DFT results

Task: estimate the PET-OMAD-S (machine-learned potential) result for AuInTe2 (gold indium telluride) [P1, #1] (+0.8% biaxial strain in the (001) plane).
Answer: volume 29.9 Å³ per atom

Q: What does PBEsol give for the Sc-Nb-Pt-Ni compound Sc2NbPt6Ni3 [C2/m, #12]?
A: The volume is 14.4 Å³ per atom.

Task: estimate the r2SCAN+D3(BJ) result for YScV2O8 (yttrium scandium vanadium oxide) [I-4, #82].
Answer: volume 11.0 Å³ per atom

Q: What does r2SCAN give for V2W3C2N3 [P-6m2]?
A: The volume is 9.7 Å³ per atom.

Q: What does r2SCAN give for ZrTi4VN6 (zirconium titanium vanadium nitride) [R3, #146]?
A: The volume is 9.8 Å³ per atom.

Q: What does HSE06 give for Sc4AsSe3 [Cmmm, #65] (+2% biaxial strain in the (001) plane)?
A: The volume is 20.8 Å³ per atom.

Q: What does r2SCAN give for the Mo-Ru compound MoRu3 [P63/mmc, #194]?
A: The volume is 14.0 Å³ per atom.

Task: estimate the r2SCAN result for AgIn [P21/m].
Answer: volume 21.0 Å³ per atom

In experiments on Zn2TiO4 (P4322), the volume is 10.81 Å³/atom (diffraction).
Q: What does BLYP give for dizinc titanate [Imma, #74]?
A: The volume is 11.6 Å³ per atom.

Q: What does r2SCAN give for Ca4Po3Te [Pm-3m, #221] (+1.2% biaxial strain in the (001) plane)?
A: The volume is 35.0 Å³ per atom.

Task: estimate the PBEsol result for InGa5Sb6 (indium gallium antimonide) [R3, #146] (-2% biaxial strain in the (0001) plane).
Answer: volume 28.6 Å³ per atom

Task: estimate the HSE06 result for Ir2CuZn [C2/m].
Answer: volume 13.5 Å³ per atom